Simulation summary

According to r2SCAN, A15 V3Pd (Pm-3n) (+1% uniaxial strain along [111]) has an average volume per atom of 13.7 Å^3/atom. Experimentally, unstrained V3Pd (Pm-3n) has a volume of 14.07 Å³/atom (diffraction). At the r2SCAN level, Y2P (P4/nmm, no. 129) shows an average volume per atom of 23.4 Å^3/atom. At the r2SCAN level, NbVZr2Ti4As4 (Amm2, no. 38) shows an average volume per atom of 16.9 Å^3/atom. According to PET-MAD-S 1.6 (machine-learned potential), NaF2H (R-3m, no. 166) has an average volume per atom of 11.7 Å^3/atom. Experimentally, it has a volume of 11.98 Å³/atom (diffraction). According to r2SCAN, TiMoCo6 (P-6m2, no. 187) has an average volume per atom of 11.1 Å^3/atom. According to SevenNet-0 (machine-learned potential), InNbO4 (P2/c, no. 13) has an average volume per atom of 12.6 Å^3/atom. Measurements on it find a volume of 11.96 Å³/atom (diffraction). At the rSCAN level, CuTlTe2 (P-4m2, no. 115) shows an average volume per atom of 31.4 Å^3/atom. According to PBEsol, W4BC (P2/c, no. 13) (-0.75% (100) biaxial strain) has an average volume per atom of 12.5 Å^3/atom. According to SevenNet-l3i5 (machine-learned potential), CaAu2Sn7 (I4/mmm, no. 139) (+0.75% [001] uniaxial strain) has an average volume per atom of 26.9 Å^3/atom. At the r2SCAN level, Ba2GaO3Br (P4/nmm, no. 129) (pressurized to 9 GPa) shows an average volume per atom of 16.8 Å^3/atom. At the PET-OMat-S (machine-learned potential) level, Mg3P2O8 (Cmce, no. 64) shows an average volume per atom of 10.2 Å^3/atom. Experiment gives Mg3P2O8 (P21/c) a volume of 12.18 Å³/atom (diffraction). At the HSE06+D3 level, InSiS3 (P-31m, no. 162) shows an average volume per atom of 22.3 Å^3/atom. At the HSE06 level, BeCaO2 (I-42d, no. 122) (+1.5% (001) biaxial strain) shows an average volume per atom of 10.2 Å^3/atom. According to r2SCAN+D3(BJ), C6Cl2N2S4 (P2_1/c, no. 14) has an average volume per atom of 16.6 Å^3/atom. Experimentally, it has a volume of 16.90 Å³/atom (293 K, diffraction). At the SevenNet-0+D3(BJ) (machine-learned potential) level, C18H8N4O2 (C2/m, no. 12) (-1% [100] uniaxial strain) shows an average volume per atom of 9.4 Å^3/atom. In the lab, unstrained C18H8N4O2 (C2/m) shows a volume of 10.04 Å³/atom (296 K, diffraction). At the GFN1-xTB (tight binding) level, Bi3SbTe6 (R-3m, no. 166) (pressurized to 2 GPa) shows an average volume per atom of 29.0 Å^3/atom. At the r2SCAN level, Sc2C (P-3m1) (at 8 GPa) shows an average volume per atom of 16.6 Å^3/atom. According to PBEsol, Co2Ti3Ge4 (C2/m, no. 12) has an average volume per atom of 14.3 Å^3/atom. At the HSE03 level, Ti3Hf3C4 (P3m1, no. 156) shows an average volume per atom of 13.9 Å^3/atom. At the BEEF-vdW level, CdGa3 (Cmmm, no. 65) (+1% [010] uniaxial strain) shows an average volume per atom of 21.0 Å^3/atom. According to PBEsol, Cd5HgS3Te3 (Cm, no. 8) has an average volume per atom of 29.3 Å^3/atom. According to r2SCAN, ZrTa3Si2C6 (P3m1, no. 156) has an average volume per atom of 13.3 Å^3/atom. According to MEAM (force field), MnFe (Pmma, no. 51) has an average volume per atom of 12.0 Å^3/atom. According to SG4, V2TiZr2N5 (R3m, no. 160) (-0.75% [0001] uniaxial strain) has an average volume per atom of 9.9 Å^3/atom.